DFT results

With HSE06, we obtain for P substituting for Ge (site 3 of 3) in GeSi3 in P3m1 (1 in 9) a computed largest eigenvalue gap in the neighborhood of the Fermi level of 0.629 eV and a computed electronic gap between occupied and empty levels of 0.000 eV.
Calculations on the Cd_Zn^× defect in ordered Cd0.75Zn0.25S0.75Se0.25 in R3m, No. 160 (supercell size: 32 atoms) with HSE06@PBE yield a computed largest eigenvalue gap in the neighborhood of the Fermi level of 2.030 eV and a computed electronic gap between occupied and empty levels of 2.030 eV.
Experimentally, undoped Sr2TiO4 (I4/mmm) has a band gap of 3.52 eV (powder, 295 K, diffuse reflectance). Calculations on the V_Sr^× defect in Sr2TiO4 in Fmmm, No. 69 (biaxially strained by -2% in the (110) plane (ordered-cell indices), supercell of 35 atoms) with PBE yield a computed largest eigenvalue gap in the neighborhood of the Fermi level of 2.051 eV and a computed electronic gap between occupied and empty levels of 0.000 eV.
Calculations on the In_Sc^× defect (site 2 of 2) in ordered Sc0.75In0.25N in I4/mmm, No. 139 (supercell size: 32 atoms) with HSE06 yield a computed largest eigenvalue gap in the neighborhood of the Fermi level of 1.664 eV and a computed electronic gap between occupied and empty levels of 1.664 eV.
With PBEsol, we obtain for the In_Sc^× defect in ScInYGaN4 in P2/m, No. 10 (supercell size: 32 atoms) a computed largest eigenvalue gap in the neighborhood of the Fermi level of 0.299 eV and a computed electronic gap between occupied and empty levels of 0.299 eV.
With HSE06, we obtain for the P_O defect (2-fold site) in ZnWO4 in P2/c, No. 13 (site fraction 1/16) a computed largest eigenvalue gap in the neighborhood of the Fermi level of 1.926 eV, a computed electronic gap between occupied and empty levels of 1.926 eV, a total spin moment per cell of 1 Bohr magnetons and a largest local spin magnetic moment μ_spin of 0.313 Bohr magnetons.
With HSE06@PBE, we obtain for In substituting for Ga (site 2 of 2) in Ga2AlAs3 in P63mc (1 in 12) a computed largest eigenvalue gap in the neighborhood of the Fermi level of 1.411 eV and a computed electronic gap between occupied and empty levels of 1.411 eV.
Calculations on Hg substituting for Na (site 2 of 2) in Na2TaNbO6 in C2 (25% Hg) with HSE06 (remark: doubtful) yield a computed largest eigenvalue gap in the neighborhood of the Fermi level of 1.871 eV.
With PBE0, we obtain for ordered MoSSe0.25Te0.75 in Pm, No. 6 a computed largest eigenvalue gap in the neighborhood of the Fermi level of 1.963 eV and a computed electronic gap between occupied and empty levels of 1.963 eV.
With rSCAN, we obtain for a sheet of PtTe2 a computed largest eigenvalue gap in the neighborhood of the Fermi level of 0.819 eV and a computed electronic gap between occupied and empty levels of 0.819 eV.
In the lab, CoAl2O4 (Fd-3m) shows a band gap of 3.9 eV (powder, nanostructure, diffuse reflectance). With r2SCAN, we obtain for CoAl2O4 spinel (remark: doubtful) a computed largest eigenvalue gap in the neighborhood of the Fermi level of 2.226 eV.
Calculations on dolomite-type BaB2TiO6 with PBEsol yield a computed largest eigenvalue gap in the neighborhood of the Fermi level of 2.514 eV and a computed electronic gap between occupied and empty levels of 2.514 eV.